First-principles data

At the PBEsol level, PrGaSe2 (Pm) shows a V/N of 23 Å³/atom.
According to HSE06, FrNaCuPo2 (I-4m2) has a V/N of 35 Å³/atom.
According to PET-OMat-S (machine-learned potential), GaAlB2Sb4 (Pmm2) (+1% biaxial strain in the (001) plane) has a V/N of 24 Å³/atom.
According to PBEsol, FrTlInCl3 (Cmmm) has a V/N of 36 Å³/atom.
At the r2SCAN level, Rb3K3Te2F2 (Fmmm) shows a V/N of 31 Å³/atom.
Experiment gives unstrained HfSiO4 (I41/amd) a volume of 10.73 Å³/atom (diffraction). At the PBEsol level, hafnon (hafnium orthosilicate) (+1% biaxial strain in the (100) plane) shows a V/N of 11 Å³/atom.
According to LDA, WCuAl2 (P4/mmm) has a V/N of 14 Å³/atom.
According to LDA, InGa2AlP4 (C2/m) has a V/N of 17 Å³/atom.
At the PBEsol+D4 level, zinc-blende magnesium selenide shows a V/N of 26 Å³/atom.
According to PBEsol, Ta3Nb2W (Cmmm) has a V/N of 17 Å³/atom.
At the r2SCAN level, LaGa6Pd (P4/mmm) shows a V/N of 19 Å³/atom.
According to r2SCAN, Mg2HgBN3 (P63/mmc) has a V/N of 14 Å³/atom.
According to PBEsol, CsBaCO3F (P-6m2) has a V/N of 19 Å³/atom.
Experiment gives Al2O3 (R-3c) a volume of 8.47 Å³/atom (diffraction). At the r2SCAN+SOC level, aluminum oxide (P63/mmc) shows a V/N of 9 Å³/atom.
Experimentally, unstrained SiO2 (C2221) has a volume of 15.08 Å³/atom (diffraction). At the PET-MAD-S 1.6 (machine-learned potential) level, SiO2 (C2221) (+3% uniaxial strain along [001]) shows a V/N of 15 Å³/atom.
At the r2SCAN level, MnCo3Ga2 (P2/m) shows a V/N of 12 Å³/atom.
Measurements on MgCd3 (P63/mmc) find a volume of 21.22 Å³/atom (diffraction). According to SCAN, MgCd3 (Pm-3m) has a V/N of 21 Å³/atom.
According to PBEsol+D3(BJ), MgZn4S3Se2 (R3m) has a V/N of 21 Å³/atom.
At the PBEsol level, Zr3Cu2 (I4/mmm) (at 4 GPa) shows a V/N of 17 Å³/atom.
According to PBEsol, SrSc2In3 (P4/mmm) has a V/N of 25 Å³/atom.
Experimentally, BaN2 (C2/c) has a volume of 18.39 Å³/atom (295 K, diffraction). According to vdW-DF-C09, barium pernitride (I4/mmm) has a V/N of 18 Å³/atom.
As measured, Sc6WO12 (R-3) has a volume of 11.64 Å³/atom (diffraction). At the HISS level, Sc6WO12 (R-3) shows a V/N of 11 Å³/atom.
At the r2SCAN level, Ru2RhNiAl4 (Pmm2) shows a V/N of 13 Å³/atom.
In the lab, In2Ge2O7 (C2/m) at ambient pressure shows a volume of 12.73 Å³/atom (300 K, diffraction). According to HSE06, indium germanate (C2/m) (at 12 GPa) has a V/N of 12 Å³/atom.